Formula & Symmetry & Case & Method & Calculated band-gap energy [eV] & measured \\
\hline
strontium oxide & P6_3/mmc & started as wurtzite & WC & 2.53 & SrO (Fm-3m): band gap = 5.7 eV \\
CsPbBr3 & I4/mcm & +1.6% biaxial strain in the (110) plane, other dimensions held & DFT (LDA) & 1.57 & - \\
MgTi & P-6m2 & - & HSE12 & 0.00 & - \\
Cd2CaCs2S4 & C2/m & +2.4% uniaxial strain along [100] & vdW-DF3-opt1 & 1.84 & - \\
Al3BP3N & Pmm2 & - & hybrid DFT (HSE06) & 1.08 & - \\
Sc3AlO6 & R3 & - & HLE16 & 4.37 & - \\
Sr2ZnO3 & Pnma & +1% biaxial strain in the (100) plane & hybrid DFT (HSE06) & 4.22 & - \\
sodium stannate & C2/c & - & hybrid DFT (HSE06) & 3.68 & - \\
CaSr2Se3 & P-3m1 & - & WC & 2.06 & - \\
Al2S2Te & I41md & - & evGW0@r2SCAN & 4.38 & - \\
Nb2TaMo & Pmmm & - & hybrid DFT (HSE06) & 0.00 & - \\
Ag2GeSeTe2 & Cmc2_1 & - & GW (G0W0@r2SCAN) & 0.49 & - \\